- YCa<sub>2</sub>NaBr<sub>8</sub> [P2/m]: r2SCAN+rVV10 [10−1] hole mass 2.8 m0, m<sub>h</sub>* at 2° from [101] 8.2 m0, m<sub>h</sub>* along b 17 m0
- CdCuBr<sub>4</sub> [P2<sub>1</sub>/c]: r2SCAN+rVV10 shifted to the HSE06 gap theoretical E<sub>onset</sub> − E<sub>g</sub> 0.06 eV, lowest photon energy with direct absorption coefficient α<sub>dir</sub> ≥ 10 μm⁻¹ 2.25 eV, direct absorption coefficient at 589 nm 0.00 per μm, photovoltaic efficiency limit of a 0.5 μm film from direct optical transitions 19.1 %
- Ag<sub>2</sub>BaSiSe<sub>2</sub>S<sub>2</sub> [C2]: r2SCAN+rVV10 effective mass of electrons 0.26 m0
- AmBeKF<sub>6</sub> [P2<sub>1</sub>/m]: r2SCAN shifted to the HSE06 gap refractive index at 589 nm in a direction 52° from the a axis 1.47, refractive index n for 589 nm light polarised at 29° to the c axis 1.47, RI at 589 nm (along b) 1.48
- ZnCo<sub>4</sub>Ti<sub>5</sub> [P4/mmm]: DFT-r2SCAN Ti 3d PDOS at E<sub>F</sub> (states/eV/Ti atom) 0.87, Co 3d PDOS at E<sub>F</sub> (states/eV/Co atom) 0.23, Zn 3d PDOS at E<sub>F</sub> (states/eV/Zn atom) 0.014
- Ta<sub>2</sub>LaO<sub>5</sub>N [Pc]: DFT-r2SCAN effective mass of electrons 1.20 m0
- ordered CaMg<sub>0.5</sub>Zn<sub>3.5</sub> [P-4m2]: DFT-r2SCAN closest Zn–Zn contact distance 2.47 Å, first-neighbor distance r(Mg–Zn) 2.68 Å, first-neighbor distance r(Ca–Zn) 3.18 Å
- Ru<sub>3</sub>V<sub>3</sub>Si<sub>2</sub> [R3m]: DFT-r2SCAN imaginary dielectric function ε<sub>2</sub> (interband only) at 0.5 eV 35, imaginary dielectric function ε<sub>2</sub> (interband only) at 0.75 eV 23, imaginary dielectric function ε<sub>2</sub> (interband only) at 1 eV 21, imaginary dielectric function ε<sub>2</sub> (interband only) at 1.25 eV 22, imaginary dielectric function ε<sub>2</sub> (interband only) at 1.5 eV 30, imaginary dielectric function ε<sub>2</sub> (interband only) at 2 eV 29
- BiRuAsO [P4/nmm]: DFT-HSE06 theoretical band-gap energy (incl. SOC) 0.00 eV
- Al<sub>8</sub>Rh<sub>2</sub>Fe [Immm]: DFT-r2SCAN Fe 3d PDOS at E<sub>F</sub> (states/eV/Fe atom) 0.39, Rh 4d PDOS at E<sub>F</sub> (states/eV/Rh atom) 0.13, Al 3p PDOS at E<sub>F</sub> (states/eV/Al atom) 0.12
- MoRh2Zn2 [Cmmm]: DFT-r2SCAN formation energy -0.3 eV/atom
- PdRh<sub>9</sub>Fe<sub>2</sub> [P4/mmm]: DFT-r2SCAN net spin moment 0.0 μB per atom
- Pd<sub>3</sub>YAs<sub>2</sub> [P-3m1]: DFT-r2SCAN width of the hyperbolic frequency range 0.00 eV, ⟨ε<sub>2</sub>^inter⟩ (800–2500 nm) 28
- Pt<sub>6</sub>ZrSc<sub>5</sub> [Immm]: DFT-r2SCAN imaginary dielectric function ε<sub>2</sub> (interband only) at 3 eV 3.0, imaginary dielectric function ε<sub>2</sub> (interband only) at 5 eV 19
- ZnRu<sub>4</sub>Si<sub>3</sub> [P4/mmm]: DFT-r2SCAN C<sub>11</sub> 425 GPa, C<sub>12</sub> 209 GPa, C<sub>13</sub> 166 GPa, C<sub>33</sub> 443 GPa, C<sub>44</sub> 105 GPa, C<sub>66</sub> 150 GPa
- calcium selenide [P6<sub>3</sub>/mmc]: r2SCAN+rVV10 atomic volume 26 Å3/atom
- La2RhCu3As4 [P-4m2]: DFT-r2SCAN free-carrier plasma energy without interband screening 3.99 eV, smallest principal Drude plasma energy ħω_p 2.95 eV, lowest plasmon frequency 15.31 eV, solar absorptance of an opaque sample 45 %, luminous transmittance of a 10 nm thick film 27 %, width of the hyperbolic frequency range 0.00 eV
- FrAuPo2 [P4/mbm]: r2SCAN+rVV10 first-neighbor distance r(Au–Po) 2.76 Å, first-neighbor distance r(Fr–Po) 4.00 Å
- RaYAgS3 [C2/m]: r2SCAN+rVV10 energy offset between the first and second valence bands 0.44 eV
- silicon phosphide [C2/m]: r2SCAN+rVV10 dE_g/dP -211 meV/GPa, theoretical band gap volume deformation potential 4.62 eV, theoretical derivative of the smallest direct gap with respect to ln V 4.85 eV, bulk modulus under hydrostatic loading 21.9 GPa
- V<sub>2</sub>EuK<sub>3</sub>O<sub>8</sub> [P2<sub>1</sub>/m]: DFT-r2SCAN fully spin-polarised energy range at the top of the valence band 0.23 eV, spin splitting between the conduction band edges 3.24 eV
- NdTl<sub>3</sub>Sb<sub>2</sub>Se<sub>6</sub> [C2/m]: r2SCAN+rVV10 formation energy -0.8 eV/atom
- Ga<sub>4</sub>AgMg [P2/m]: DFT-r2SCAN atomic volume 18 Å3/atom
- Hf2PdAu6 [C2/m]: DFT-r2SCAN ρ × λ (worst axis) 32.8 ×10⁻¹⁶ Ω m²
- IrMgGe<sub>2</sub> [Cmcm]: DFT-r2SCAN principal component of the electric field gradient at the magnesium site -2.94 ×10²¹ V/m², EFG asymmetry parameter η at the Mg site 0.98, Mg quadrupolar coupling magnitude 14.1 MHz, frequency of the uppermost Mg NQR line 3.75 MHz, principal component of the electric field gradient at the germanium site 8.47 ×10²¹ V/m², EFG asymmetry parameter η at the Ge site 0.26
- YKFr<sub>2</sub>At<sub>6</sub> [Fm-3m]: r2SCAN+rVV10 first-neighbor distance r(Y–At) 3.08 Å, first-neighbor distance r(K–At) 3.34 Å, first-neighbor distance r(Fr–At) 4.54 Å
- Ag2ZrF8 [P-3m1]: DFT-r2SCAN dE_g/dP -0.1 meV/GPa, theoretical band gap volume deformation potential 0.01 eV, theoretical derivative of the smallest direct gap with respect to ln V 0.01 eV, normalized volume derivative of the magnetic moment, (V/M)(dM/dV) 0.35, bulk modulus under hydrostatic loading 76.7 GPa
- C20H16Cl4 [P-1]: r2SCAN+rVV10 shifted to the HSE06 gap lowest photon energy with direct absorption coefficient α<sub>dir</sub> ≥ 1 μm⁻¹ 4.75 eV, theoretical E<sub>onset</sub> − E<sub>g</sub> 0.03 eV, lowest photon energy with direct absorption coefficient α<sub>dir</sub> ≥ 10 μm⁻¹ 4.81 eV, direct absorption coefficient at 589 nm 0.00 per μm, photovoltaic efficiency limit of a 0.5 μm film from direct optical transitions 0.0 %
- ZrTaSe4 [C2/m]: r2SCAN+rVV10 g(E<sub>F</sub>) 0.35 per eV per atom
- copper antimony disulfide [Pnma]: r2SCAN+rVV10 energy above the convex hull 99 meV/atom, energy of cohesion 3.50 eV/atom, ρ 4.66 g/cm³, ΔE<sub>f</sub> with SOC -0.225 eV/atom; vs lab value: density = 4.98 g/cm³ (orthorhombic), formation enthalpy = -126.9 kJ/mol (powder, 298 K, EMF with a Cu+ solid electrolyte)
- LiFeSe4O10 [Pnc2]: r2SCAN+U principal component of the electric field gradient at the lithium site -0.042 ×10²¹ V/m², EFG asymmetry parameter η at the Li site 0.86, Li quadrupolar coupling magnitude 0.040 MHz, frequency of the uppermost Li NQR line 0.023 MHz, principal component of the electric field gradient at the iron site -3.38 ×10²¹ V/m², EFG asymmetry parameter η at the Fe site 0.33
- Ac2RhBr [R-3m]: r2SCAN+rVV10 Ac 6d PDOS at E<sub>F</sub> (states/eV/Ac atom) 0.26, Ac 5f PDOS at E<sub>F</sub> (states/eV/Ac atom) 0.037, Rh 4d PDOS at E<sub>F</sub> (states/eV/Rh atom) 0.035, Br 4p PDOS at E<sub>F</sub> (states/eV/Br atom) 0.010